DFT results

[PET-MAD-S 1.6 (machine-learned potential)] RbK₄F₅ (C2/m): volume = 19.5 Å³/atom
[HSE06] HfSi₂GeS₈ (Cmm2): volume = 19.2 Å³/atom
[HSE06] AgCu₂I₄ (P-42m): volume = 33.2 Å³/atom
[PBEsol] K₅AuCl₄ (C2/m): volume = 31.5 Å³/atom
[optB88-vdW] Ni7Hg (Fm-3m): volume = 12.1 Å³/atom
[PBEsol] MgCd₂STe₂ (P3m1): volume = 30.3 Å³/atom
[PET-MAD-S 1.6 (machine-learned potential)] KRbAg2Se2 (P4mm): volume = 27.4 Å³/atom
[PBEsol] AgCuCdSiTe4 (I-4): volume = 28.8 Å³/atom
[SevenNet-l3i5 (machine-learned potential)] SrCuIn2Ge (I4mm): volume = 23.4 Å³/atom
[r2SCAN+SOC] Hf₂ZrRh (P4/mmm), -1.6% uniaxial strain parallel to [110]: volume = 19.6 Å³/atom
[LDA] YCu₂Si₂ (I4/mmm): volume = 14.9 Å³/atom
[SCAN+rVV10] Zr₃Se₄Te₂ (P-3m1): volume = 27.5 Å³/atom
[PBEsol] MgCd3Hg2S6 (P3m1): volume = 24.6 Å³/atom
[PBEsol] SrPt5 (P6/mmm), +2.4% biaxial strain in the (10-10) plane: volume = 18.8 Å³/atom; vs experimental value: unstrained SrPt5 (P6/mmm): volume = 18.35 Å³/atom (diffraction)
[LDA] InGa3Te3Se (P3m1), -0.75% biaxial strain in the (0001) plane: volume = 28.4 Å³/atom
[PET-OMAD-S (machine-learned potential)] Sr2MgMoO6 (P-1): volume = 12.2 Å³/atom; vs experimental value: volume = 12.29 Å³/atom (diffraction)
[LDA] Sr₂CuO₃ (Immm): volume = 13.8 Å³/atom; vs experimental value: volume = 14.54 Å³/atom (diffraction)
[r2SCAN] TaMo₅Pt₂ (P-4m2): volume = 15.8 Å³/atom
[PET-OMat-S (machine-learned potential)] B₇NAs₆ (I-4m2): volume = 12.7 Å³/atom
[r2SCAN] FeSi (Pm-3m), +1% biaxial strain in the (001) plane: volume = 10.3 Å³/atom
[PET-MAD-S 1.6 (machine-learned potential)] BaAg₂Br₈ (I422), -1% uniaxial strain parallel to [110] (remark: doubtful: it relaxed to a cell whose proportions differ from the given one's by over 8%): volume = 33.8 Å³/atom
[r2SCAN] GeC (R3m): volume = 11.9 Å³/atom
[r2SCAN+SOC] Hf₂Si (I4/mcm): volume = 18.5 Å³/atom
[rigid-ion Morse (force field)] Zn2SiO4 (Cmc21): volume = 9.0 Å³/atom; vs experimental value: Zn2SiO4 (R-3): volume = 12.52 Å³/atom (diffraction)
[PET-OMat-S (machine-learned potential)] SrPtCuZn (R3m): volume = 22.1 Å³/atom
[HSE06] Li₃PO₄ (P-43m): volume = 15.3 Å³/atom; vs experimental value: Li3PO4 (Pnma): volume = 9.93 Å³/atom (diffraction)
[N12] NbV₂Si₆ (C222): volume = 13.2 Å³/atom
[r2SCAN+D3(BJ)-ATM] YInV₂O₈ (I-4): volume = 11.3 Å³/atom
[LDA] 2H-SiGe: volume = 20.6 Å³/atom
[PET-MAD-S 1.6 (machine-learned potential)] A15 V₃Sn: volume = 15.0 Å³/atom; vs experimental value: volume = 14.99 Å³/atom (diffraction)
[r2SCAN] VSi (P213): volume = 13.1 Å³/atom
[LDA] LiNbOsSi (F-43m): volume = 13.3 Å³/atom